K2OsO2(OH)4 in I4mm was studied in HSE06 hybrid DFT, where its calculated direct gap Eg^dir equals 2.10 eV.
cubic Rb2ZrBr6 in Fm-3m, cubic was studied in r2SCAN meta-GGA, where its magnetic moment equals 0.00 Bohr magnetons per atom.
Within HSE06 hybrid DFT, triclinic SbAsF8 in P1, triclinic is found to have a calculated VBM–CBM gap of 6.02 eV.
tetragonal ordered Ge0.5Si0.5O2 in P-42_1m, tetragonal was studied in r2SCANh, where its calculated direct gap Eg^dir equals 6.37 eV, its volumetric mass density equals 2.97 g/cm^3 and its energy relative to competing phases equals 63 meV per atom.
tetragonal Co4MnSe4 in P-42m, tetragonal was studied in r2SCAN meta-GGA, where its volumetric mass density equals 5.77 g/cm^3, its energy relative to competing phases equals 145 meV per atom, its cohesive energy equals 3.85 eV/atom and its density of states at the Fermi energy equals 0.45 per eV per atom.
Within r2SCAN+U, monoclinic diiron trioxide in Cc, monoclinic is found to have a volumetric mass density of 3.50 g/cm^3 and an energy relative to competing phases of 167 meV per atom. When Fe2O3 (trigonal, R-3c) is measured, the density is 5240 kg/m³ (293 K).
Within a Pourbaix diagram (r2SCAN, with tabulated energies of ions and oxides), tetragonal Bi2ThO3Se2 in P4/nmm, tetragonal is found to have a maximum percentage of non-O, non-H atoms lost to dissolution or gas evolution at pH 1 from −0.7 to 0.7 V of 100 %, a Pilling–Bedworth ratio for the O-containing solids formed at the material's least stable point from −0.7 to 0.7 V at pH 1 of 0.0 and a maximum Pourbaix decomposition energy at pH 1 from −0.7 to 0.7 V of 0.61 eV/atom.
Within r2SCAN meta-GGA, orthorhombic CoPd2Se2 in Ibam, orthorhombic is found to have a volume of 16.0 Å^3/atom.
Within r2SCAN meta-GGA, rhombohedral lanthanum yttriate in R3c, rhombohedral is found to have a volumetric mass density of 5.82 g/cm^3, an energy relative to competing phases of 30 meV per atom and a cohesive energy of 7.06 eV/atom.
triclinic CsLiP2O6 in P1, triclinic was studied in r2SCAN meta-GGA, where its ΔHf equals -2.44 eV/atom.
Mo7O(P2O7)6 in Amm2 was studied in r2SCAN+U (remark: the magnetic order is undecided), where its magnetic moment equals 0.23 Bohr magnetons per atom.
Within r2SCAN meta-GGA, tetragonal K2ZnSiTe4 in I-4, tetragonal is found to have a volumetric mass density of 4.00 g/cm^3, an energy relative to competing phases of 20 meV per atom and a cohesive energy of 2.84 eV/atom.
Sc2Re3Os in P63/mmc was studied in r2SCAN meta-GGA, where its volumetric mass density equals 13.70 g/cm^3, its energy relative to competing phases equals -10 meV per atom, its cohesive energy equals 6.87 eV/atom and its density of states at the Fermi energy equals 0.90 per eV per atom.
MnFe4Al8 in I-42m was studied in r2SCAN meta-GGA, where its volume equals 13.3 Å^3/atom.
tetragonal Mn2VF6 in P4_2/mnm, tetragonal was studied in r2SCAN meta-GGA, where its maximum local magnetic moment equals 4.23 Bohr magnetons, its magnetization equals 0.00 T and its energy of the lowest non-ferromagnetic order relative to the ferromagnetic state equals -21 meV per magnetic atom.
tetragonal K2SeAt6 in P4/mnc, tetragonal was studied in r2SCAN+rVV10, where its calculated direct gap Eg^dir equals 1.06 eV.
Within r2SCAN meta-GGA, hexagonal Pa2VRe3 in P6_3/mmc, hexagonal is found to have a ΔHf of -0.17 eV/atom.
Within r2SCAN+rVV10, rhombohedral Ac2Te2Se in R-3m, rhombohedral is found to have a volume of 40.7 Å^3/atom.
Within r2SCAN meta-GGA, tetragonal GdZrH4 in P4/mmm, tetragonal is found to have a magnetic moment of 1.19 Bohr magnetons per atom.
AlPS4 in P-42c was studied in r2SCAN meta-GGA, where its volumetric mass density equals 2.01 g/cm^3, its energy relative to competing phases equals -28 meV per atom and its cohesive energy equals 3.83 eV/atom.
monoclinic potassium dititanate in C2/m, monoclinic was studied in G0W0 with the Bethe-Salpeter equation (from r2SCAN), where its calculated optical gap E_opt from G_0W_0 plus the Bethe-Salpeter equation equals 4.40 eV, its energy of the lowest-lying direct excitonic state at the G₀W₀+BSE level equals 4.43 eV and its calculated electron–hole binding energy counted in the optical gap E_opt equals 1.50 eV.
orthorhombic Al(SO4)F in Pna2_1, orthorhombic was studied in HSE06, of the electrons alone, at long wavelengths, where its RI equals 1.506 and its optical anisotropy Δn equals 0.013.
Within r2SCANh, monoclinic BaBe4O5 in C2, monoclinic is found to have a calculated direct gap Eg^dir of 5.79 eV, a volumetric mass density of 4.20 g/cm^3 and an energy relative to competing phases of 26 meV per atom.
YOF in P-3m1 was studied in HSE06+D3, where its calculated VBM–CBM gap equals 6.68 eV. Measurements on YOF (R-3m) find a band gap of 7.2 eV (powder).
cubic Ba2CoNbO6 in Fm-3m, cubic was studied in r2SCAN meta-GGA, where its volume equals 12.6 Å^3/atom.
cubic NaCaSb in F-43m, cubic was studied in an optimally tuned hybrid with spin-orbit coupling, where its calculated VBM–CBM gap equals 2.61 eV.
rhombohedral cesium beryllium borate fluoride in R32, rhombohedral was studied in r2SCAN+rVV10, where its bulk modulus equals 61 GPa.
Within r2SCAN+rVV10, TlAgCd2S4 in Pc is found to have a volumetric mass density of 5.49 g/cm^3, an energy relative to competing phases of 19 meV per atom and a cohesive energy of 3.05 eV/atom.
hexagonal GdIrSnH2 in P6_3/mmc, hexagonal was studied in r2SCAN meta-GGA, where its shear modulus G equals 43 GPa and its elastic modulus equals 115 GPa.
RbLi4Br5 in Cc was studied in r2SCAN+rVV10, where its magnetic moment equals 0.00 Bohr magnetons per atom.
Within r2SCAN+rVV10, monoclinic mercury monochloride in P2_1/c, monoclinic is found to have a volume of 26.2 Å^3/atom. Experimentally, HgCl (I4/mmm) has a volume of 27.35 Å³/atom (diffraction).
monoclinic RbIn5S8 in C2/m, monoclinic was studied in HSE06 hybrid DFT, where its calculated direct gap Eg^dir equals 2.54 eV.